Formula & Symmetry & System & Method & Remark & Cell volume per atom [Å³/atom] & lab value \\
\hline
IrCoRhAl4 & Amm2 & -2% biaxial strain in the (001) plane & r2SCAN & - & 13.7 & - \\
HfMoSn₂Se₈ & C2/m, no. 12 & (010)-plane biaxial strain: -1.5% & r2SCAN+rVV10 & - & 24.5 & - \\
Al₂STe₂ & Imm2, no. 44 & - & WC & - & 28.3 & - \\
Ta₉Ir & C2/m, no. 12 & uniaxially strained by -2% along [010] & PBEsol & - & 17.1 & - \\
CuAgBiF8 & Cm & -0.75% uniaxial strain along [100] & SevenNet-l3i5 (machine-learned potential) & - & 15.4 & - \\
Co6PtGe4 & P3m1 & -1.5% biaxial strain in the (0001) plane & HSE06 & doubtful: this method may have relaxed the cell to another structure than the given one & 13.2 & - \\
Au₇Pd₂In₂ & Immm, no. 71 & - & MACE-MPA-0 (machine-learned potential) & - & 19.0 & - \\
La₂AsBi & Fd-3m, no. 227 & - & PET-OMAD-S (machine-learned potential) & - & 32.3 & - \\
CdInPS & R3m, no. 160 & - & LDA & - & 24.2 & - \\
Ga₂Al₅Sb₇ & R3m, no. 160 & - & r2SCAN & - & 29.4 & - \\
C6H2Br2N2O & P212121 & - & HSE06+D3 & - & 14.8 & volume 13.87 Å³/atom (200 K, diffraction) \\
SiHBr3 & P63 & at 8 GPa & PET-OMAD-S+D3(BJ) (machine-learned potential) & - & 19.4 & - \\
YAlCO & P6₃mc, no. 186 & - & SevenNet-l3i5 (machine-learned potential) & - & 13.5 & - \\
IrRh₂Fe₃Cu₂ & Fmmm, no. 69 & - & MACE-MPA-0 (machine-learned potential) & - & 13.2 & - \\
double perovskite Ba₂UZnO₆ & - & (001)-plane biaxial strain: +4.5% & PBEsol+SOC & - & 15.2 & - \\
In₄MnPd₅ & P4/mmm, no. 123 & - & HSE06 & not the ground state & 17.1 & - \\
TiCu3Al & Cmcm & - & r2SCAN & - & 13.0 & - \\
FePt2Ni & P4/mmm & -1.5% biaxial strain in the (001) plane & rMS-RPBEl & - & 13.2 & - \\
PrNiSi & P4/nmm, no. 129 & - & PBEsol & - & 17.9 & - \\
CdSiCl₆ & R-3, no. 148 & - & PET-MAD-S 1.6 (machine-learned potential) & - & 22.1 & - \\
Ba₂GaSnAs & P2₁/m, no. 11 & - & GAM & - & 39.0 & - \\
CoCu2 & P-3m1 & - & MEAM (force field) & - & 11.7 & - \\
B₄NP₂As & P3m1, no. 156 & - & GFN1-xTB (tight binding) & - & 10.8 & - \\
Hg₂Mg₅S₄Se₃ & R3m, no. 160 & - & PBEsol & - & 24.9 & - \\
HfTa2VS8 & P2/m & - & r2SCAN+D3(BJ) & - & 19.9 & - \\
RuCo2NiAl4 & P4/mmm & -1.2% biaxial strain in the (100) plane & r2SCAN & doubtful & 11.9 & - \\
Al4SiO8 & C2/m & -2.4% biaxial strain in the (001) plane & rigid-ion Morse (force field) & - & 9.0 & - \\
Nb2Co2GeTi & Pmc21 & - & PBEsol & - & 14.2 & - \\
Ni₆AgAu & P4/mmm, no. 123 & spin-unpolarized & PBEsol & - & 12.0 & - \\
monoclinic wolframite ScNbO₄ & - & - & MACE-MPA-0 (machine-learned potential) & - & 12.1 & - \\
YAu4Ag2 & I4/mmm & +1% biaxial strain in the (001) plane & PBEsol & - & 18.9 & - \\
AgFeIr₂ & Fm-3m, no. 225 & - & PET-OMat-S (machine-learned potential) & - & 14.7 & - \\